Calculated properties

With PBEsol, we obtain for Ga2NP (space group P3m1, no. 156) (+2.4% [0001] uniaxial strain, lateral dimensions fixed) (remark: without LO-TO splitting) a highest Γ-point phonon frequency of 537 1/cm.

With PET-OMat-S (machine-learned potential), we obtain for Ni4PtGe3 (space group Pm, no. 6) (remark: without LO-TO splitting) a highest Γ-point phonon frequency of 295 1/cm.

Calculations on KI (space group P6_3/mmc, no. 194) (pressurized to 2 GPa) with PBE+D3(BJ) (remark: without LO-TO splitting) yield a highest Γ-point phonon frequency of 167 1/cm. In experiments on KI (Fm-3m), the highest zone-centre phonon is 101 cm⁻¹ (film, far-infrared transmission).

With PET-MAD-S 1.6 (machine-learned potential), we obtain for MgCu2-type SrPd2 (at the lattice parameters of SrRh2) (remark: without LO-TO splitting) a highest Γ-point phonon frequency of 256 1/cm.

With rigid-ion Morse (force field), we obtain for Sr2TiSnO6 (space group I4/m, no. 87) (remark: doubtful: this method may have relaxed the cell to another structure than the given one; without LO-TO splitting) a highest Γ-point phonon frequency of 873 1/cm.

Calculations on Ga7P2As5 (space group R3m, no. 160) with GFN1-xTB (tight binding) (remark: without LO-TO splitting) yield a highest Γ-point phonon frequency of 328 1/cm.

With PBEsol, we obtain for SnSi3Ge4 (space group P-43m, no. 215) (+1% (001) biaxial strain) (remark: without LO-TO splitting) a highest Γ-point phonon frequency of 380 1/cm.

With MACE-MPA-0 (machine-learned potential), we obtain for Cu2In2SnSb (space group P-4m2, no. 115) (remark: without LO-TO splitting) a highest Γ-point phonon frequency of 119 1/cm.

With MACE-MPA-0 (machine-learned potential), we obtain for LiAgC12 (space group P6/mmm) (remark: doubtful: it relaxed to a cell whose proportions differ from the given one's by over 8%; without LO-TO splitting) a highest Γ-point phonon frequency of 1341 1/cm.

Calculations on Fe3Rh4In (space group Pmmm) with MACE-MPA-0 (machine-learned potential) (remark: without LO-TO splitting) yield a highest Γ-point phonon frequency of 256 1/cm.

Calculations on rock-salt SrTe (space group Fm-3m) (+0.8% biaxial strain in the (001) plane) with MACE-MPA-0 (machine-learned potential) (remark: without LO-TO splitting) yield a highest Γ-point phonon frequency of 112 1/cm.

With PET-OMat-S (machine-learned potential), we obtain for TaNb4C5 (space group P-6m2, no. 187) (remark: without LO-TO splitting) a highest Γ-point phonon frequency of 639 1/cm.

With Vashishta (force field), we obtain for zinc blende InP ([001] axis strained uniaxially by +1.6%) (remark: without LO-TO splitting) a highest Γ-point phonon frequency of 317 1/cm. In experiments on InP (F-43m), the highest zone-centre phonon is 304 cm⁻¹ (at room temperature, by Raman scattering, on a single crystal).

Calculations on Li2CuI3 (space group P-3m1) with PET-OMat-S (machine-learned potential) (remark: without LO-TO splitting) yield a highest Γ-point phonon frequency of 295 1/cm.

Calculations on HgZn3Se2Te2 (space group Pm, no. 6) with MACE-MPA-0 (machine-learned potential) (remark: without LO-TO splitting) yield a highest Γ-point phonon frequency of 194 1/cm.

Calculations on Zr2SiN4 (space group Imma, no. 74) with MACE-MPA-0 (machine-learned potential) (remark: without LO-TO splitting) yield a highest Γ-point phonon frequency of 660 1/cm.

Calculations on 2H-SnS2 (sheared by +1.5% between the [11-20] and [1-100] axes) with PBE+D3(BJ) (remark: without LO-TO splitting) yield a highest Γ-point phonon frequency of 335 1/cm. Experiment gives unstrained SnS2 (P-3m1) a highest zone-centre phonon of 339 cm⁻¹ (single crystal, room-temperature far-infrared reflectivity).

With PBE, we obtain for IrIn (space group Pm-3m, no. 221) (+2% (001) biaxial strain) (remark: without LO-TO splitting) a highest Γ-point phonon frequency of 152 1/cm.

Calculations on SnSi7 (space group Pm) (-0.75% biaxial strain in the (100) plane) with GFN1-xTB (tight binding) (remark: without LO-TO splitting) yield a highest Γ-point phonon frequency of 474 1/cm.

Calculations on Co2PtNi9 (space group P4/mmm, no. 123) with PET-OMat-S (machine-learned potential) (remark: without LO-TO splitting) yield a highest Γ-point phonon frequency of 272 1/cm.

With PET-OMAD-S (machine-learned potential), we obtain for RuPt2Te6 (space group C2/m) (remark: without LO-TO splitting) a highest Γ-point phonon frequency of 198 1/cm.

Calculations on Li2Ag (space group P6/mmm, no. 191) with PBE (remark: without LO-TO splitting) yield a highest Γ-point phonon frequency of 391 1/cm.

Calculations on TlLuO2 (space group R-3m) with PBE (remark: without LO-TO splitting) yield a highest Γ-point phonon frequency of 461 1/cm.

Calculations on W2VGeSi5 (space group Cm, no. 8) with MACE-MPA-0 (machine-learned potential) (remark: without LO-TO splitting) yield a highest Γ-point phonon frequency of 386 1/cm.

With PBEsol, we obtain for Zn3S2Se (space group P3m1, no. 156) (remark: without LO-TO splitting) a highest Γ-point phonon frequency of 334 1/cm.

Calculations on InGaAl8As10 (space group Cm, no. 8) with PET-OMat-S (machine-learned potential) (remark: without LO-TO splitting) yield a highest Γ-point phonon frequency of 370 1/cm.

Calculations on SiGe (space group Pmma, no. 51) (biaxially strained by -3% in the (010) plane, cell otherwise fixed) with Tersoff (force field) (remark: without LO-TO splitting) yield a highest Γ-point phonon frequency of 565 1/cm. When Si0.5Ge0.5 (diamond-type random alloy, Fd-3m) is measured, the highest zone-centre phonon is 490 cm⁻¹ (film, 300 K, Raman scattering).

With PBE, we obtain for LaPtBi (space group F-43m, no. 216) (at the lattice parameters of LuPtBi) (remark: without LO-TO splitting) a highest Γ-point phonon frequency of 164 1/cm.

With SevenNet-l3i5 (machine-learned potential), we obtain for TiVSiGe (space group Pmm2) (remark: doubtful: it relaxed to a cell whose proportions differ from the given one's by over 8%; without LO-TO splitting) a highest Γ-point phonon frequency of 393 1/cm.

Calculations on PrAlO2S (space group P4/mmm, no. 123) with PET-OMat-S (machine-learned potential) (remark: without LO-TO splitting) yield a highest Γ-point phonon frequency of 509 1/cm.

With PBEsol, we obtain for Mg3ZnS4 (space group Pm-3m, no. 221) (-1.5% (001) biaxial strain) (remark: without LO-TO splitting) a highest Γ-point phonon frequency of 346 1/cm.

With PBE, we obtain for rutile TiO2 (remark: without LO-TO splitting) a highest Γ-point phonon frequency of 770 1/cm. In experiments on TiO2 (P42/mnm), the highest zone-centre phonon is 24.78 THz (rutile, B2g mode, Raman scattering).